## molybdenum mononitride (P6$_{3}$/mmc, hexagonal), +0.8% uniaxial strain parallel to [1$\bar{1}$00]
DFT-r2SCAN results
mean atomic volume: 10.0 A^3/atom
expt.: unstrained MoN (P63mc): volume = 10.01 Å³/atom (diffraction)

## Co$_{4}$PdCu (Cm, monoclinic)
DFT-HSE06 results
average DOS within approximately ±0.2 eV of the Fermi level: 0.276 states/eV per atom
spin polarisation of the electronic states near the Fermi level: -26.21 %
maximum spin magnetic moment on a single atom: 2.248 μB

## TaMoSi$_{2}$C$_{4}$ (P3m1, trigonal), under an applied pressure of 6 GPa
HSE12s results
theoretical VBM–CBM gap: 0.00 eV

## hexagonal potassium thorium fluoride (K₂ThF₆) (P6̄2m, No. 189)
PET-OMat-S (machine-learned potential) results
second-order elastic constant C$_{44}$: 14.54 GPa
Hill-averaged Poisson ratio: 0.303
longitudinal sound velocity v$_{l}$ (polycrystalline): 3.814 km s⁻¹
isotropic aggregate V$_{S}$: 2.029 km s⁻¹
elastic Debye temperature θ$_{D}$: 264.7 K

## ZrCoSi (Pnma, orthorhombic), biaxially strained by -1.2% in the (010) plane
DFT-r2SCAN results
d$_{max}$ from Si to its first coordination shell: 2.756 Å
lattice strain Δd/d$_{0}$ of the (010) planes: 0.951 %

## diindium tritelluride (I4$_{1}$md, tetragonal)
DFT (LDA) results
remark: doubtful: it includes the strain energy of another functional's geometry
E$_{f}$: -0.20 eV atom⁻¹
expt.: In2Te3 (β, F-43m): formation enthalpy = -199 kJ/mol

## C$_{2}$H$_{8}$IN (C2/m, monoclinic), under an applied pressure of 1.5 GPa
DFT (LDA) results
effective mass of electrons: 0.78 m₀

## BiAs$_{7}$S$_{12}$ (Pm, monoclinic), biaxially strained by +0.8% in the (010) plane
r2SCAN+rVV10 results
theoretical VBM–CBM gap: 1.10 eV